First-principles data

PBE run on AlBN2 (space group P3m1), (11-20) surface, 4.3 Å film finished: electron affinity = 3.35 eV
PBE run on rutile TiO2 (space group P42/mnm), (110) surface, 9.7 Å film finished: electron affinity = 6.03 eV; vs measured: TiO2 (rutile, P42/mnm): electron affinity 3.9 eV (approximate)
PBE0@PBE run on zincblende CdS, (110) slab, 10.4 Å film finished: electron affinity = 3.76 eV; vs measured: CdS (P63mc): electron affinity 4.8 eV (single crystal, photoemission)
HSE06@PBE run on BAs (space group P-6m2, hexagonal), 2D sheet, 1 layer finished: electron affinity = 3.93 eV
LDA run on Sb4SeTe5 (space group C2/m, monoclinic), 2D sheet, 2 layers finished: electron affinity = 4.77 eV
r2SCAN+rVV10 run on BiSbSe2Te (space group R3m), sheet, 1 layer finished: electron affinity = 4.67 eV
PBE+U run on rutile VO2 (space group P4_2/mnm, tetragonal), (001) slab, 5.6 Å film finished: electron affinity = 4.95 eV
SCAN run on wurtzite AlN (space group P6_3mc, hexagonal), (10-10) slab, 5.4 Å film finished: electron affinity = 2.91 eV; vs measured: AlN (wurtzite, P63mc): electron affinity 1.9 eV (298 K)
optB86b-vdW run on NbOI2 (space group C2), sheet, 1 layer finished: electron affinity = 4.50 eV
PW91 run on SnGe2Te3 (space group Cm, monoclinic), (010) slab, 8.6 Å film finished: electron affinity = 3.88 eV
PBEsol run on TiSiC2 (space group P3m1, trigonal), (11-20) slab, 6.5 Å film finished: electron affinity = 3.48 eV
PBE run on Al2PSb (space group R3m, rhombohedral), (11-20) slab, 4.1 Å film finished: electron affinity = 3.66 eV
PBEsol run on AgI (space group Fm-3m, cubic), (110) slab, 10.6 Å film finished: electron affinity = 4.64 eV
PBE run on Al5P3Sb2 (space group R3m), (11-20) surface, 4.1 Å film finished: electron affinity = 3.68 eV
r2SCAN run on SnSiGe2 (space group I-42d), (110) surface, 6.3 Å film, hydrogen-capped finished: electron affinity = 3.20 eV
TPSS run on rutile SnO2 (space group P4_2/mnm, tetragonal), (110) slab, 6.8 Å film finished: electron affinity = 6.38 eV; vs measured: SnO2 (P42/mnm): electron affinity 4.8 eV
PBEsol run on wurtzite InSb (space group P6_3mc, hexagonal), (11-20) slab, 4.6 Å film finished: electron affinity = 3.70 eV; vs measured: InSb (F-43m): electron affinity 4.59 eV (300 K)
r2SCAN run on alpha-quartz GeO2 (space group P3221), (0001) surface, 19.0 Å film finished: electron affinity = 4.53 eV
PBE+D3(BJ) run on MgCdCl4 (space group C2/m, monoclinic), 2D sheet, 2 layers finished: electron affinity = 3.80 eV
PBE run on gamma-LiBO2, (110) slab, 7.4 Å film finished: electron affinity = 1.04 eV
PBE run on AlGa5P6 (space group Cm), (010) surface, 5.8 Å film finished: electron affinity = 5.00 eV
PBE run on AlIn2N3 (space group Imm2, orthorhombic), (010) slab, 15.2 Å film finished: electron affinity = 4.46 eV
PBE run on ScSbS3, 2D sheet (remark: doubtful) finished: electron affinity = 5.24 eV
PW91 run on Ga5P4As (space group Imm2, orthorhombic), (100) slab, 7.9 Å film finished: electron affinity = 4.07 eV